{"compound": "hexagonal La2O3", "space_group": "P-3m1, #164", "system": "under biaxial strain of -4.5% in the (11-20) plane, other dimensions fixed", "method": "PBEsol", "remark": "without LO-TO splitting", "highest zone-center phonon frequency [cm-1]": 476, "measured": "unstrained La2O3 (P-3m1): highest zone-centre phonon = 408 cm⁻¹ (single crystal, Raman spectroscopy)"}
{"compound": "HfTiSi2", "space_group": "Cmmm, #65", "method": "r2SCAN", "formation energy [eV/atom]": -0.46}
{"compound": "CsTaS3", "space_group": "P6_3mc, #186", "system": "+1% (0001) biaxial strain", "method": "HSE06@PBE", "calculated band gap [eV]": 1.32}
{"compound": "MgLiBi", "space_group": "F-43m, #216", "method": "PBEsol+SOC", "density of states within about 0.2 eV of the Fermi level [states/eV per atom]": 0.250, "shear modulus (Hill average) [GPa]": 15.72, "Young's modulus (Hill average) [GPa]": 40.80, "elastic constant C11 [GPa]": 46.47, "elastic constant C12 [GPa]": 27.22, "elastic constant C44 [GPa]": 21.84}
{"compound": "FeZnTe2", "space_group": "P-4m2, #115", "system": "+2.4% (001) biaxial strain", "method": "rev-vdW-DF2", "strain normal to the (001) plane [%]": -2.124}
{"compound": "CaF2", "space_group": "P4_2/mnm, #136", "method": "MACE-MPA-0 (machine-learned potential)", "volume [Å³/atom]": 16.6, "measured": "CaF2 (Fm-3m): volume = 13.59 Å³/atom (diffraction)"}
{"compound": "SrZn2Ge2", "space_group": "I4/mmm", "system": "at 1.5 GPa", "method": "r2SCAN", "density of states within about 0.2 eV of the Fermi level [states/eV per atom]": 0.174}
{"compound": "Ru4CSi3", "space_group": "R3, #146", "method": "MACE-MPA-0 (machine-learned potential)", "volume [Å³/atom]": 12.7}
{"compound": "GeBi2Te4", "system": "sheet, +2% uniaxial strain along a shortest lattice vector, other dimensions held", "method": "PW91", "calculated smallest direct gap [eV]": 1.064}
{"compound": "Mg2Zn2OF6", "space_group": "Pmmn", "method": "PBEsol", "formation energy [eV/atom]": -2.74}
{"compound": "hexagonal diamond Sn", "space_group": "P6_3/mmc, #194", "system": "-3% (11-20) biaxial strain", "method": "GFN1-xTB (tight binding)", "remark": "without LO-TO splitting", "highest zone-center phonon frequency [cm-1]": 230, "measured": "unstrained Sn (β-Sn, I41/amd): highest zone-centre phonon = 132.5 cm⁻¹ (Γ5 mode, neutron scattering)"}
{"compound": "vacancy-ordered double perovskite Cs2TiCl6", "system": "external pressure of 4.5 GPa", "method": "PBE", "volume [Å³/atom]": 26.1, "measured": "Cs2TiCl6 (Fm-3m) at ambient pressure: volume = 29.64 Å³/atom (diffraction)"}
{"compound": "InGaN2", "space_group": "Cm, #8", "system": "-1.5% [001] uniaxial strain", "method": "HSE06@PBE", "calculated band gap [eV]": 1.54, "measured": "In0.5Ga0.5N (alloy, wurtzite, P63mc): band gap = 1.75 eV (film, 295 K, optical absorption)"}
{"compound": "CdS", "space_group": "P63mc", "method": "PET-OMat-S (machine-learned potential)", "volume [Å³/atom]": 26.2, "measured": "CdS (F-43m): volume = 24.81 Å³/atom (diffraction)"}
{"compound": "α-cristobalite GeO2", "space_group": "P4_12_12, #92", "system": "under biaxial strain of +2.4% in the (001) plane, other dimensions fixed", "method": "PBE+D3(BJ)", "calculated band gap [eV]": 3.10, "measured": "unstrained GeO2 (rutile, P42/mnm): band gap = 4.68 eV"}
{"compound": "K2ZnZrSe4", "space_group": "F-43m, #216", "method": "PBE", "mean electron effective mass [m_e]": 0.49}
{"compound": "TaSnSe4", "space_group": "P2/m, #10", "method": "rev-vdW-DF2", "formation energy [eV/atom]": -0.54}
{"compound": "VSnS4", "space_group": "P3m1", "system": "-2.25% biaxial strain in the (0001) plane, other dimensions held", "method": "LDA", "calculated band gap [eV]": 0.00}
{"compound": "Zn2SiO4", "space_group": "I4/mmm", "method": "PBEsol", "mean electron effective mass [m_e]": 0.27}
{"compound": "cubic BP", "system": "-1.5% [111] uniaxial strain", "method": "GFN1-xTB (tight binding)", "energy relative to the unstrained cell [meV/atom]": 3.074, "uniaxial stress, positive in tension [GPa]": -5.537}
{"compound": "wurtzite SiGe", "space_group": "P63mc", "method": "SevenNet-l3i5 (machine-learned potential)", "bulk modulus [GPa]": 72}
{"compound": "Si2CO6", "space_group": "C2, #5", "system": "-2% [010] uniaxial strain", "method": "PBE", "mean electron effective mass [m_e]": 0.53}
{"compound": "GeSiC2", "space_group": "P3m1, #156", "system": "under biaxial strain of +2% in the (0001) plane, other dimensions fixed", "method": "r2SCAN", "calculated smallest direct gap [eV]": 3.408}
{"compound": "K4CuNiF8", "space_group": "P4/mmm, #123", "method": "r2SCAN", "largest spin moment on one atom [μB]": 1.780}
{"compound": "MoAg", "space_group": "P-6m2, #187", "method": "r2SCAN", "remark": "doubtful: it includes the strain energy of another functional's geometry", "formation energy [eV/atom]": 0.58}
{"compound": "Ge5Si11", "space_group": "Pm, #6", "system": "+1% (001) biaxial strain", "method": "PBE", "calculated smallest direct gap [eV]": 0.611}
{"compound": "Ru3Se4", "system": "isolated sheet, lattice fixed to that of Mo3Se4", "method": "PW91", "density of states within about 0.2 eV of the Fermi level [states/eV per atom]": 0.780}
{"compound": "TiVC2", "space_group": "R-3m, #166", "system": "under biaxial strain of -3% in the (11-20) plane, other dimensions fixed", "method": "PBE", "mean distance to the nearest neighbour [Å]": 2.044, "shortest distance from C to its first shell of neighbours [Å]": 2.031, "longest distance from C to its first shell of neighbours [Å]": 2.113}
{"compound": "TiC", "space_group": "P3m1, #156", "method": "PW91", "density of states within about 0.2 eV of the Fermi level [states/eV per atom]": 0.561}
{"compound": "Co3NiSi8", "space_group": "C2/m", "system": "-1% biaxial strain in the (001) plane", "method": "PBE", "volume [Å³/atom]": 12.7}
{"compound": "BiSbSe3", "space_group": "Cm, #8", "method": "LDA", "formation energy [eV/atom]": -0.22}
{"compound": "tetragonal LaC2", "method": "PBEsol", "volume [Å³/atom]": 16.5, "measured": "volume = 16.95 Å³/atom (diffraction)"}